PET-MAD-S 1.6 (machine-learned potential) gives TiW$_2$TaSi$_4$ (Pmm2) (remark: doubtful: it relaxed to a cell whose proportions differ from the given one's by over 8%) a volume of 15 Å³ per atom. DFT-PBEsol predicts that Ti$_6$GaAlC$_2$ (P4/mmm) (remark: without LO-TO splitting) has a highest zone-center phonon of 716 cm⁻¹. DFT-PBE predicts that δ-WN (P$\bar{6}$m2) ([11$\bar{2}$0] axis strained uniaxially by +0.75%) has a volume of 10 Å³ per atom. When unstrained WN (P-6m2) is measured, the volume is 10.23 Å³/atom (diffraction). PBE+D3 predicts that ordered GaAs$_{0.8}$Sb$_{0.2}$ (Cm) has a volume of 25 Å³ per atom. LAK predicts that Nb$_2$CuAl (Pmmm) (remark: doubtful: it includes the strain energy of another functional's geometry) has a formation energy of -0.2 eV per atom. DFT-PBE gives GeSi2O6 (C222) a volume of 15 Å³ per atom. DFT-PBE predicts that ordered Sn$_{1.5}$Ge$_{1.5}$As$_4$ (R3) ([0001] axis strained uniaxially by -3%) has a lowest optical phonon at the zone centre (negative if imaginary) of 34.72 cm⁻¹. rSCAN predicts that TiNi (P4/nmm) (external pressure of 7.5 GPa) has a calculated band gap of 0.0 eV. When TiNi (phase not stated) at ambient pressure is measured, the band gap is 0 eV (metallic, no gap). SCAN predicts that HgO (F-43m) (remark: without LO-TO splitting) has a highest zone-center phonon of 175 cm⁻¹. DFT-PBEsol predicts that CuAlAs$_2$P$_2$ (C2) (-1.5% (001) biaxial strain) has a longest distance from As to its first shell of neighbours of 2.520 Å and a strain normal to the (001) plane of 0.668 %. DFT-PBE gives rhombohedral Sb (R-3m) (-0.75% uniaxial strain along [1-100]) a volume of 32 Å³ per atom. Experiment gives unstrained Sb (R-3m) a volume of 30.14 Å³/atom (diffraction). WC gives RbCuTaN$_2$ (P$\bar{4}$m2) (remark: doubtful: it includes the strain energy of another functional's geometry) a formation energy of -0.3 eV per atom.